DFT-PBEsol gives a (010)-oriented surface of vanadium gallium oxide VGaO$_3$ (Cmcm, #63) (12.1 Å slab) (remark: not the ground state) a DOS within ~0.2 eV of E$_F$ of 0.579 states/eV per atom, a spin polarization P close to the Fermi level of 99.96 % and a maximum site-projected spin moment of 1.672 μB.

vdW-DF2 gives the Ag-Cu-Ni-Sn compound AgCuNiSn (P2$_1$/m, #11) a DOS within ~0.2 eV of E$_F$ of 0.398 states/eV per atom.

DFT-r2SCAN predicts that a (100)-oriented surface of cobalt boride Co$_2$B (I4/mcm, #140) (9.8 Å slab) has a DOS within ~0.2 eV of E$_F$ of 0.704 states/eV per atom, a spin polarization P close to the Fermi level of -69.89 % and a maximum site-projected spin moment of 1.751 μB.

DFT-HSE06 predicts that the palladium indium germanide Pd$_7$InGe$_2$ (I4/mmm, #139) has a DOS within ~0.2 eV of E$_F$ of 0.245 states/eV per atom.

DFT-PBEsol gives a (100)-oriented surface of Ti-Fe-Pt compound TiFePt$_2$ (I4/mmm, #139) (7.7 Å slab) (remark: doubtful) a DOS within ~0.2 eV of E$_F$ of 0.951 states/eV per atom, a spin polarization P close to the Fermi level of -49.73 % and a maximum site-projected spin moment of 3.029 μB.

DFT-PBEsol gives the (001) surface of V2Al3 (P4132) (10.0 Å film) a DOS within ~0.2 eV of E$_F$ of 0.812 states/eV per atom.

BLYP gives a (100)-oriented surface of lanthanum gallium antimonide La$_4$GaSb (C2/c, #15) (12.3 Å slab) a DOS within ~0.2 eV of E$_F$ of 1.512 states/eV per atom.

DFT-HSE06 predicts that the (11-20) surface of Pt3Pd2Zn4 (P-3m1) (8.5 Å film) has a DOS within ~0.2 eV of E$_F$ of 0.241 states/eV per atom.

DFT-r2SCAN predicts that the Sc-Ru-Au compound Sc$_5$Ru$_4$Au (P4/mmm, #123) has a DOS within ~0.2 eV of E$_F$ of 0.511 states/eV per atom.

DFT (LDA) predicts that the lithium zirconium selenide LiZrSe$_2$ (P-3m1, #164) has a DOS within ~0.2 eV of E$_F$ of 0.420 states/eV per atom and an avg. Fermi velocity v$_F$ of 5.032 10⁵ m/s.

DFT-PBEsol gives the (100) surface of BaFeRhAs2 (I-4m2) (4.0 Å film) (remark: doubtful) a DOS within ~0.2 eV of E$_F$ of 0.781 states/eV per atom and a spin polarization P close to the Fermi level of -31.74 %.

DFT-HSE06 gives a (10-10)-oriented surface of titanium niobium carbide TiNb$_2$C (P6$_3$/mmc, #194) (13.3 Å slab) a DOS within ~0.2 eV of E$_F$ of 0.659 states/eV per atom.

DFT-r2SCAN predicts that a (11-20)-oriented surface of hafnium aluminum nitride Hf$_6$AlN (R-3, #148) (8.3 Å slab) has a DOS within ~0.2 eV of E$_F$ of 0.855 states/eV per atom.

DFT-HSE06 predicts that a film, in (110) orientation, of tungsten arsenide W$_5$As$_4$ (about 14 Å thick, with antimony in place of the outermost arsenic) has a DOS within ~0.2 eV of E$_F$ of 0.383 states/eV per atom.

r²SCAN+SOC gives a (111)-oriented surface of Ir-Rh compound Ir$_3$Rh (Pm-3m, #221) (17.6 Å slab) (remark: doubtful) a DOS within ~0.2 eV of E$_F$ of 1.019 states/eV per atom.

r²SCAN-L predicts that a (001)-oriented surface of Mg-Pd-Ga compound Mg$_3$Pd$_3$Ga$_2$ (Cmcm, #63) (19.6 Å slab) has a DOS within ~0.2 eV of E$_F$ of 0.339 states/eV per atom.

r²SCAN+SOC predicts that a (110)-oriented surface of Sr-Ag-Ga compound SrAg$_3$Ga$_2$ (C2/m, #12) (8.2 Å slab) has a DOS within ~0.2 eV of E$_F$ of 0.515 states/eV per atom.

HSE12s gives the Ti-Mo-Pd compound Ti$_2$MoPd (Fm-3m, #225) a DOS within ~0.2 eV of E$_F$ of 0.334 states/eV per atom and an avg. Fermi velocity v$_F$ of 4.124 10⁵ m/s.

DFT (LDA) gives a (11-20)-oriented surface of yttrium tin nitride Y$_2$SnN (P6$_3$/mmc, #194) (8.7 Å slab) a DOS within ~0.2 eV of E$_F$ of 0.638 states/eV per atom.

DFT-r2SCAN predicts that the (110) surface of CaHfNi2 (P4/mmm) (9.1 Å film) (remark: doubtful) has a DOS within ~0.2 eV of E$_F$ of 0.669 states/eV per atom.

DFT-PBEsol predicts that a (110)-oriented surface of indium gallium telluride In$_2$GaTe$_3$ (I4/mmm, #139) (12.1 Å slab) (remark: doubtful) has a DOS within ~0.2 eV of E$_F$ of 0.396 states/eV per atom.

rVV10+SOC gives a two-dimensional (2D) nanosheet of zirconium vanadium selenide ZrVSe$_4$ (P2/m, #10) (2-layer slab) a DOS within ~0.2 eV of E$_F$ of 0.519 states/eV per atom, a maximum site-projected spin moment of 1.242 μB and a maximum absolute local orbital moment of 0.029 μB.

rev-vdW-DF2 gives a two-dimensional (2D) nanosheet of tantalum molybdenum sulfide TaMo$_4$S$_{10}$ (Cm, #8) (2-layer slab) a DOS within ~0.2 eV of E$_F$ of 0.234 states/eV per atom.

DFT-r2SCAN predicts that the zirconium titanium carbide Zr$_2$TiC$_2$ (C2/m, #12) has a DOS within ~0.2 eV of E$_F$ of 0.376 states/eV per atom.

DFT-HSE06 gives AgCuSn (I4/mmm) a DOS within ~0.2 eV of E$_F$ of 0.253 states/eV per atom.

DFT (LDA) gives Ag2Al3 (R-3m) a DOS within ~0.2 eV of E$_F$ of 0.355 states/eV per atom.

OFR2 gives Mn2PtPd (Pmmm) (remark: not the ground state) a DOS within ~0.2 eV of E$_F$ of 0.337 states/eV per atom, an avg. Fermi velocity v$_F$ of 6.987 10⁵ m/s, a spin polarization P close to the Fermi level of -21.65 % and a maximum site-projected spin moment of 3.952 μB. When Mn2PtPd (L1_0 (CuAu-I type), Pt/Pd disordered, P4/mmm) is measured, the ordered moment is 4.093 μB (for Mn, 296 K, neutron powder diffraction).

DFT-PBEsol predicts that a (100)-oriented surface of vanadium tungsten silicide V$_2$WSi$_2$ (P4/mbm, #127) (12.9 Å slab) has a DOS within ~0.2 eV of E$_F$ of 0.742 states/eV per atom.

HSEsol predicts that a Sc$_4$AsTe$_3$(100) slab (I4/mmm, #139) (11.4 Å slab) has a DOS within ~0.2 eV of E$_F$ of 0.552 states/eV per atom.

DFT-HSE06 gives Cu$_3$SbTe$_4$ (I-42m, #121) a DOS within ~0.2 eV of E$_F$ of 0.116 states/eV per atom.

DFT-PBEsol predicts that RhCaGeSi$_2$ (I4mm, #107) has a DOS within ~0.2 eV of E$_F$ of 0.387 states/eV per atom.

HSE12s gives a (11-20) film of Zr2WVC4 (about 8 Å thick, with Hf for the outermost Zr) a DOS within ~0.2 eV of E$_F$ of 0.264 states/eV per atom.